## La2Co2Ga [R-3m]
MACE-MPA-0 (machine-learned potential) results
remark: without LO-TO splitting
ω_max(Γ): 230 cm^-1

## Ca2Rh [Pnma]
DFT-PBEsol results
remark: without LO-TO splitting
ω_max(Γ): 229 cm^-1

## SrAuGe3 [I4mm]
DFT-HSE06 results
remark: without LO-TO splitting
ω_max(Γ): 222 cm^-1

## SrZnSn [P-6m2]
MACE-MPA-0 (machine-learned potential) results
remark: without LO-TO splitting
ω_max(Γ): 178 cm^-1

## α-Mg2V2O7 [P21/c], -3% uniaxial strain along [010]
DFT-r2SCAN results
remark: without LO-TO splitting
ω_max(Γ): 1011 cm^-1

## PdIr2Si2 [P-3m1]
DFT-HSE06 results
remark: without LO-TO splitting
ω_max(Γ): 362 cm^-1

## CoFe8Ni3 [P2/m]
EAM (force field) results
remark: without LO-TO splitting
ω_max(Γ): 312 cm^-1

## Si2GeO6 [C2]
DFT-PBEsol results
remark: without LO-TO splitting
ω_max(Γ): 1098 cm^-1

## CO2 [P42/mnm], at 4 GPa
SevenNet-l3i5+D3(BJ) (machine-learned potential) results
remark: without LO-TO splitting
ω_max(Γ): 2322 cm^-1
lab value: CO2 (alpha-CO2 (cubic), Pa-3): highest zone-centre phonon = 2344 cm⁻¹ (film, 65 K, infrared transmission spectroscopy)

## Cl [Cmce]
vdW-DF-cx results
remark: without LO-TO splitting
ω_max(Γ): 437 cm^-1
lab value: highest zone-centre phonon = 539 cm⁻¹ (Raman spectroscopy)

## Sr3In2Cu2O5Se2 [I4/mmm]
SevenNet-l3i5 (machine-learned potential) results
remark: without LO-TO splitting
ω_max(Γ): 678 cm^-1

## Hf10Ga6N [P-31m]
PET-MAD-S 1.6 (machine-learned potential) results
remark: without LO-TO splitting
ω_max(Γ): 433 cm^-1